r2SCAN meta-GGA run on InAlTe₃ in Cc, no. 9 finished: bulk modulus = 24 GPa
r2SCAN meta-GGA run on BaVN₂ in Cmce, no. 64 finished: energy of formation = -1.29 eV/atom
HSE06 hybrid DFT run on ZrSnO₄ in I4₁/a, no. 88 finished: calculated band gap = 5.04 eV
the RPA on parting layers (on PBEsol's orbitals, with r2SCAN+D4's spacing and relaxation) run on AgAlP₂S₆ in C2, no. 5 finished: exfoliation energy by the RPA = 14.8 meV/Å²
r2SCAN meta-GGA run on CrSi23O48 in P1 finished: volume = 23.5 Å³/atom
r2SCAN+rVV10 run on Y3InO6 in R-3 finished: volume = 14.4 Å³/atom
r2SCAN meta-GGA run on (0001)-oriented Ba₃ZnO₄ surface in R3̄c, no. 167 finished: surface energy = 0.53 J/m2
r2SCAN+rVV10 run on Ba2Sr2Au3 in I213 finished: calculated band gap = 0.00 eV
r2SCAN meta-GGA run on (110)-oriented Fe₂Co₁₃ surface in C2/m, no. 12 finished: surface energy = 2.71 J/m2
a hybrid's calculation of manganese's light (HSE06 ΔSCF on r2SCAN+U's structure, scaled to measurement) run on inverse spinel magnesium orthostannate in Imma, no. 74 finished: energy of Mn²⁺'s emission = 2.457 eV
r2SCAN meta-GGA run on (301)-oriented BaAu₄Sn₁₂ surface in Im3̄, no. 204 finished: surface energy = 0.71 J/m2
HSE06 hybrid DFT run on NdSeCl in P2₁/c, no. 14 (remark: 4f levels left out) finished: calculated least direct gap = 3.18 eV, calculated band gap with spin-orbit coupling = 3.11 eV
r2SCAN with the RPA's correction run on Pt₅TlSi in P4/mmm, no. 123, neutral Vac_Pt center finished: energy of a vacancy of Pt with the RPA's correction = 0.45 eV
r2SCAN meta-GGA run on CoNi in R3̄m, no. 166 finished: energy of formation = 0.02 eV/atom
r2SCAN+U run on Li₅Ni₃Mn₂O₁₀ in P1̄, no. 2 finished: volume = 8.5 Å³/atom
r2SCAN meta-GGA run on Ag₂CoO₅ in C2/c, no. 15 finished: shear modulus = 40 GPa, Young's modulus = 108 GPa
r2SCAN meta-GGA run on Sc₂Mg₂Pd in I4/mmm, no. 139 finished: density = 3.85 g/cm³, energy above competing phases = 22 meV/atom, cohesive energy = 3.50 eV/atom, states at Fermi level = 0.46 per eV per atom
r2SCAN meta-GGA run on ThPtAl₃ in I4mm, no. 107 finished: bulk modulus = 119 GPa
r2SCAN meta-GGA run on TaNbAl₆ in P4/mmm, no. 123 finished: shear modulus = 115 GPa, Young's modulus = 271 GPa
HSEsol run on Mg₇HgCd₈Te₄Se₁₂ in P1, no. 1 finished: calculated band gap = 1.99 eV
r2SCAN meta-GGA run on BiTaO4 in Pnna, (111) surface finished: surface energy = 0.93 J/m2
DFT (PBEsol) run on TaV₃C in Pnma, no. 62 finished: net moment = 0.00 μB/atom
r2SCAN meta-GGA run on LaNi₂Ge₂ in I4/mmm, no. 139, face: (0 0 1) finished: surface energy of the lowest termination of (001) = 0.87 J/m², work function of the lowest termination of (001) = 2.26 eV
r2SCAN meta-GGA run on Au₂Cd₃ in P3̄m1, no. 164 finished: density = 11.45 g/cm³, energy above competing phases = -8 meV/atom, cohesive energy = 2.23 eV/atom, states at Fermi level = 0.33 per eV per atom